Calculated properties

When ordered InP0.5Sb0.5 in No. 156 (+0.5% uniaxial strain parallel to [0001]) is calculated with DFT (LDA), the volume per atom is 29 Å^3/atom.
We ran DFT (PBEsol) on aluminum arsenide (AlAs) and found that its volume per atom is 23 Å^3/atom. Experiment gives it a volume of 22.67 Å³/atom (diffraction).